At the DFT (PBEsol) level, AgCu5 (Pmmm) shows a computed energy band gap of 0.0 eV.
At the DFT (PBEsol) level, Sr2PdPtH8 (C2/m, no. 12) shows a computed energy band gap of 1.3 eV.
According to HSEsol, Co3Cd2B2 (Cmmm, no. 65) has a computed energy band gap of 0.0 eV.
According to hybrid DFT (HSE06), NiHgF6 (R-3, no. 148) has a computed energy band gap of 3.4 eV.
At the GW (G0W0@HSE06) level, AgInCl4 (I-4, no. 82) (using the NaInCl4 cell parameters) shows a computed energy band gap of 5.0 eV.
At the evGW0@r2SCAN level, NaLaTe2 (P-3m1) shows a computed energy band gap of 2.4 eV.
According to hybrid DFT (HSE06), Ba3LaO4 (C2/m, no. 12) (-4.5% biaxial strain in (001), no Poisson relaxation) has a computed energy band gap of 0.0 eV.
At the evGW0@r2SCAN level, SrZrO3 (Pnma, no. 62) (+1% (001) biaxial strain) shows a computed energy band gap of 5.6 eV.
At the hybrid DFT (HSE06) level, Ca2SnO4 (Pbam, no. 55) (-1.5% (001) biaxial strain) shows a computed energy band gap of 4.6 eV. Measurements on unstrained Ca2SnO4 (Pbam) find a band gap of 5.05 eV.
According to sX-LDA, LiAgBiAsO6 (R3, no. 146) has a computed energy band gap of 2.0 eV.
According to hybrid DFT (HSE06), Na2Ga2OSe3 (C2) has a computed energy band gap of 2.7 eV.
At the hybrid DFT (HSE06) level, hcp Al (P63/mmc, no. 194) (+0.8% axial strain in the [0001] direction) shows a computed energy band gap of 0.0 eV. Experiment gives unstrained Al (phase not stated) a band gap of 0 eV (a metal, no gap).
At the GW (G0W0@PBEsol) level, NbRuSi (P-6m2, no. 187) (+3% (10-10) biaxial strain) shows a computed energy band gap of 0.0 eV. When unstrained NbRuSi (TiFeSi type, oI36, Ima2) is measured, the band gap is 0 eV (a metal, no gap).
According to MS-PBEl, Sn2Si2CGe3 (Amm2, no. 38) (at 4 GPa) has a computed energy band gap of 0.0 eV.
At the DD-RSH-CAM level, Rb2RuO2Cl4 (I4/mmm) shows a computed energy band gap of 5.2 eV.
According to HSE12s, 1T-TiS2 (P-3m1, no. 164) (+1% axial strain in the [11-20] direction) has a computed energy band gap of 0.7 eV. Measurements on unstrained TiS2 (CdI2 type, P-3m1) find a band gap of 0.3 eV (single crystal).
At the hybrid DFT (HSE06) level, In3NAs2 (P3m1, no. 156) (+2% (10-10) biaxial strain) shows a computed energy band gap of 0.0 eV.
According to r2SCAN+D3(BJ)-ATM, SrGa2O4 (Pnma, no. 62) has a computed energy band gap of 3.7 eV. Experimentally, SrGa2O4 (phase not stated) has an optical gap of 4.7 eV (optical absorption).
According to hybrid DFT (HSE06), B1 MgSe has a computed energy band gap of 2.7 eV. As measured, MgSe (zincblende, F-43m) has a band gap of 4.0 eV.
According to hybrid DFT (HSE06), SnSiO4 (I-4, no. 82) (+3% (001) biaxial strain) has a computed energy band gap of 5.2 eV.
According to WC, Na2TiSe3 (Imm2, no. 44) has a computed energy band gap of 1.6 eV.
According to hybrid DFT (HSE06), AgAlO2 (P63/mmc) (+1.5% biaxial strain in the (11-20) plane, other dimensions held) has a computed energy band gap of 2.7 eV. As measured, AgAlO2 (Pna21) has an optical gap of 2.8 eV (give or take 0.1, at an unstated temperature, by diffuse reflectance, on a powder).
At the hybrid DFT (HSE06) level, HfTa2 (P6/mmm, no. 191) shows a computed energy band gap of 0.0 eV.
At the DFT (r2SCAN) level, Rb2AuCl (R3m, no. 160) shows a computed energy band gap of 2.9 eV.